First-principles data

formula & symmetry & case & measured & functional & remark & result \\
\hline
FeB-type YPt & #62 & - & - & DFT (r2SCAN) & - & phonon contribution to the Helmholtz free energy (T = 50 K) 20 meV per atom; phonon contribution to the Helmholtz free energy (T = 100 K) 13 meV per atom; phonon contribution to the Helmholtz free energy (T = 200 K) -14 meV per atom; phonon contribution to the Helmholtz free energy (T = 298 K) -53 meV per atom; phonon contribution to the Helmholtz free energy (T = 600 K) -216 meV per atom; phonon contribution to the Helmholtz free energy (T = 1000 K) -492 meV per atom \\
omega-Zr & - & - & - & DFT (r2SCAN) & - & ħω_max 26 meV \\
NbBr4 & C2/m & at 300 K & - & r2SCAN+rVV10 & - & median heat-carrier speed in the most thermally conductive direction 1.6 km s⁻¹; median τ$_{ph}$ (heat carriers, highest-κ direction) 5.6 ps \\
monoclinic SrMnSi$_2$O$_6$ & #15 & - & - & r2SCAN+U & - & u$_{rms}$(Sr) along a at 298 K 0.109 angstrom; rms displacement of Sr along the b axis at 298 K 0.074 angstrom; Sr c-axis RMS displacement at 298 K 0.089 angstrom; u$_{rms}$(Mn) along a at 298 K 0.084 angstrom; rms displacement of Mn along the b axis at 298 K 0.078 angstrom; Mn c-axis RMS displacement at 298 K 0.075 angstrom \\
rhombohedral K$_3$(B$_{12}$H$_{12}$)Br & #166 & - & - & DFT (r2SCAN) & - & position of the strongest infrared absorption band 2553 1/cm; band strength A of the most intense IR absorption 1939 km/mol; summed IR intensity ΣI_IR 4291 km/mol; highest polar LO phonon frequency 2622 1/cm \\
monoclinic VOF$_3$ & #14 & - & - & r2SCAN+rVV10 and r2SCAN & - & Fröhlich coupling constant α for electrons 13.5; average ħω_LO 51 meV \\
NaErSe2 & R-3m & at 600 K & - & DFT (r2SCAN) & - & median heat-carrier speed in the least thermally conductive direction 1.2 km s⁻¹; median relaxation time of heat-carrying phonons along the lowest-κ direction 5.2 ps \\
CrB-type SrGe & - & - & - & DFT (r2SCAN) & - & average phonon frequency of the Sr atoms 109 1/cm; average phonon frequency of the Ge atoms 129 1/cm \\
rhombohedral RbTbSe$_2$ & #166 & - & volume = 30.37 Å³/atom (153 K, diffraction) & r2SCAN+rVV10 & - & volume 30.3 Å^3/atom \\
Ag3SiF7 & Cm & holes & - & HSE06 + spin-orbit coupling & The holes are so heavy that they may hop rather than move in bands, which the calculation assumes & Seebeck coefficient at 600 K and a carrier concentration of 1e+18 cm⁻³ 801 μV K⁻¹; Seebeck coefficient at 600 K and a carrier concentration of 1e+19 cm⁻³ 603 μV K⁻¹; Seebeck coefficient at 600 K and a carrier concentration of 1e+20 cm⁻³ 404 μV K⁻¹; Seebeck coefficient at 600 K and a carrier concentration of 1e+21 cm⁻³ 208 μV K⁻¹ \\
tetragonal LiEu(SO$_4$)$_2$ & #118 & - & - & DFT (r2SCAN) & - & nearest-neighbour S–O distance 1.47 angstrom; nearest-neighbour Li–O distance 1.88 angstrom; nearest-neighbour Eu–O distance 2.42 angstrom \\
hexagonal SrIn$_2$P$_2$ & #194 & hole carriers & - & HSE06 + spin-orbit coupling & - & Seebeck coefficient at 900 K and a carrier concentration of 1e+18 cm⁻³ 478 μV K⁻¹; Seebeck coefficient at 900 K and a carrier concentration of 1e+19 cm⁻³ 285 μV K⁻¹; Seebeck coefficient at 900 K and a carrier concentration of 1e+20 cm⁻³ 115 μV K⁻¹ \\